How well do first-principles methods describe Rb8Ga5H15 (Fd-3)?

Volume. Calculations give 20.64 Å³/atom with r2SCAN meta-GGA. Measurements give 21.03 Å³/atom (298 K, diffraction).